DFT results

When Be2ZnCdO4 in Pm (-0.5% uniaxial strain along [100]) is calculated with HSE06@PBE, the computed lowest direct bandgap is 3.075 eV.
We ran DFT-PBE on potassium hexafluorotitanate in P3̄m1 and found that its computed lowest direct bandgap is 4.905 eV.
We ran HSE06@PBE on Hf₃S₄Se₂ in P3m1 and found that its computed lowest direct bandgap is 2.327 eV.
When TiSi₂O₆ in C222 is calculated with DFT-HSE06, the computed lowest direct bandgap is 6.209 eV.
When Al3GaSb4 in P-43m (at 6 GPa) is calculated with PBE+D3, the computed lowest direct bandgap is 0.837 eV.
We ran HSE06+D3(BJ)-ATM on ordered Hf₀.₇₅Zr₀.₂₅O₂ in I4̄2m and found that its computed lowest direct bandgap is 6.182 eV.
When OsSnS in Pmn21 is calculated with GW (G0W0@PBE), the computed lowest direct bandgap is 1.284 eV.
When HfPtSe4 in P2/m (+3% biaxial strain in the (100) plane, other dimensions held) is calculated with rev-vdW-DF2, the computed lowest direct bandgap is 0.654 eV.
When Suzuki phase Li₆MgF₈ (-2% biaxial strain in the (110) plane) is calculated with PBEsol+D3, the computed lowest direct bandgap is 8.469 eV.
When ScCu₂AlO₄ in P3̄m1 (on the lattice of ScCu2GaO4) is calculated with DFT-PBEsol, the computed lowest direct bandgap is 2.229 eV.
When ordered Mg₀.₂₅Zn₀.₇₅O in Amm2 (-3% uniaxial strain along [010], other dimensions held) is calculated with GW (G0W0@PBEsol), the computed lowest direct bandgap is 2.570 eV. Experiment gives Mg0.25Zn0.75O (alloy, P63mc) a band gap of 3.83 eV (film, optical absorption).
We ran DFT (LDA) on Ga₄TeSe₂S in P3m1 and found that its computed lowest direct bandgap is 0.371 eV.
We ran DFT-r2SCAN on silicon and found that its computed lowest direct bandgap is 2.756 eV. Experiment gives it a smallest direct gap of 3.4 eV (298 K, at Γ).
When tetragonal hafnium oxide (at 10 GPa) is calculated with GW (G0W0@PBE), the computed lowest direct bandgap is 6.411 eV. In experiments on HfO2 (monoclinic, P21/c) at ambient pressure, the smallest direct gap is 5.61 eV (powder, 300 K, diffuse reflectance).
We ran revPBE on stishovite (SiO2) in P42/mnm and found that its computed lowest direct bandgap is 5.097 eV. In the lab, it shows an optical gap of 8.75 eV (single crystal, 290 K, optical absorption threshold).
We ran DFT-HSE06 on a nanosheet of gold(I) bromide and found that its computed lowest direct bandgap is 1.476 eV.
When CsInPb₂F₆ in R3 is calculated with HSE06@PBE, the computed lowest direct bandgap is 4.537 eV.
When YScInN₃ in P3m1 is calculated with DFT (LDA), the computed lowest direct bandgap is 1.969 eV.
We ran DFT-PBEsol on marcasite-type RuAs2 in Pnnm and found that its computed lowest direct bandgap is 0.798 eV.
We ran HSE06@PBE on Sr₃O₂Te in P3̄m1 and found that its computed lowest direct bandgap is 1.131 eV.
We ran HSE06@PBE on NaAgLu₂O₄ in I4̄m2 and found that its computed lowest direct bandgap is 4.380 eV.
When Zn₂Ga₂O₅ in P6₃/mmc is calculated with HSE06@PBE, the computed lowest direct bandgap is 2.772 eV.
When patronite VS4 in C2/c is calculated with rev-vdW-DF2, the computed lowest direct bandgap is 0.843 eV. Measurements on it find a band gap of 1.0 eV (approximate).
When Y₆TaNbO₁₄ in C2/m (-1.5% biaxial strain in the (010) plane) is calculated with DFT-PBE, the computed lowest direct bandgap is 3.100 eV.